DFT results

trigonal BaMgZn2Ga2 (No. 164), Al_Zn, sublattice concentration 1/18; HSE06 hybrid DFT; ΔE_sub 0.05 eV
hexagonal SrPtSb (No. 187); PET-MAD-S 1.6 (machine-learned potential); average volume per atom 26.9 Å^3/atom
tetragonal Ca2Cu2CoO2S2 (No. 139); BEEF-vdW; computed energy gap 0.00 eV
YAl, thin (001)-oriented layer, thickness ≈ 11 Å, Ga substituted for the outermost Al; r2SCAN meta-GGA; average DOS within approximately ±0.2 eV of the Fermi level 0.737 states/eV per atom
tetragonal UBiTe(100) surface (No. 129), 10.9 Å thin film; HSE06 hybrid DFT; average DOS within approximately ±0.2 eV of the Fermi level 0.261 states/eV per atom; spin polarization around the Fermi energy 58.17 %; highest spin magnetic moment among all atomic sites 2.666 μ_B
orthorhombic LiLaGe2 (No. 62), As_Ge (4-fold site), sublattice concentration 1/16; r2SCAN meta-GGA; unit-cell parameter a 7.887 Å; unit-cell parameter b 4.012 Å; lattice parameter c 10.91 Å; average distance from the impurity site to the 4 nearest atoms 2.629 Å; ΔV_atom/V_atom -0.232 %
CdZn4Se4Te (Imm2); DFT-LDA; CBM effective mass 0.06 mₑ
BeZnGe2N4 (Ama2); r2SCAN meta-GGA (remark: doubtful: two programs disagree under PBEsol); formation energy per atom -0.48 eV atom⁻¹
InAlGa2P2Sb2 (P1); r2SCAN meta-GGA; average distance from Al to its 4 nearest neighbors 2.532 Å
monoclinic KLiZnTe2(100) surface (No. 12), 12.0 Å thin film; SCAN+rVV10 (remark: doubtful: it includes the strain energy of another functional's geometry); γ_surf 0.41 J/m^2
ilmenite-type CuVO3 (R-3), Sb substituting for V, 1 in 8; DD-r²SCANH; computed widest DOS gap near the Fermi level EF 0.819 eV; computed electronic gap between occupied and empty levels 0.819 eV
rhombohedral BiBr3 (No. 148); HISS; computed energy gap 3.83 eV
chalcopyrite AgInS2; PET-MAD-S 1.6 (machine-learned potential); average volume per atom 24.6 Å^3/atom; vs expt.: volume = 24.16 Å³/atom (diffraction)
W3Mo2Ni (Amm2), (010) surface, 9.7 Å film; r2SCAN meta-GGA; average DOS within approximately ±0.2 eV of the Fermi level 0.843 states/eV per atom
monoclinic Cu2In2SiS6 (No. 9), V_Cu^× (site 2 of 2), 44-atom supercell, referenced to the pure elements; r2SCAN meta-GGA; formation energy E_f 0.85 eV
NaLiZnTe2 (P3m1), (11-20) surface, 6.6 Å film; DFT-LDA; conduction band minimum below the vacuum level 3.55 eV